Calculated properties

r2SCAN+U run on LiNiO₂ (No. 12) finished: calculated minimum direct band gap = 1.03 eV; vs experimental value: LiNiO2 (R-3m): band gap 0.4 eV (powder)
r2SCAN meta-GGA run on Mo₈Si₁₅ (No. 12) finished: net spin moment = 0.0 Bohr magnetons per atom